Calculated properties

At the DFT-PBEsol level, Ti7In4 (R-3m) (-0.5% uniaxial strain along [0001]) shows a volume of 19 Å³ per atom.
At the DFT-PBEsol level, table salt ((110) biaxial strain, ε = +2.25%) shows a mean electron effective mass of 0.39 electron masses.
According to hybrid DFT (HSE06), Sr2GaTe4 (P2_1/m) has a theoretical band gap of 0.0 eV.
In the lab, LaSb (Fm-3m) shows a volume of 34.17 Å³/atom (diffraction). According to DFT-PBEsol, CsCl-type lanthanum antimonide (Pm-3m) has a volume of 30 Å³ per atom.
According to HSE06+D3, tantala (P-1) (using the V2O5 cell parameters) has a mean electron effective mass of 0.99 electron masses.
Experimentally, Na2CrO4 (Cmcm) has a density of 2.723 g/cm³ (given as specific gravity). At the DFT (r2SCAN) level, disodium chromate (R-3) shows a lattice constant a of 14.79 Å, a lattice constant c of 9.931 Å, a density of 2.574 g/cm³, a mean distance to the nearest neighbour of 1.825 Å, a shortest distance from O to its first shell of neighbours of 1.636 Å and a longest distance from O to its first shell of neighbours of 1.650 Å.
At the DFT (r2SCAN) level, In3BN2P2 (P3m1) (under 6 GPa pressure) shows a volume of 16 Å³ per atom.
Experiment gives C10H8N2 (P21/c) at ambient pressure a volume of 10.67 Å³/atom (100 K, diffraction). At the r²SCAN+rVV10 level, C10H8N2 (P2_1/c) (under 4.5 GPa pressure) shows a volume of 8 Å³ per atom.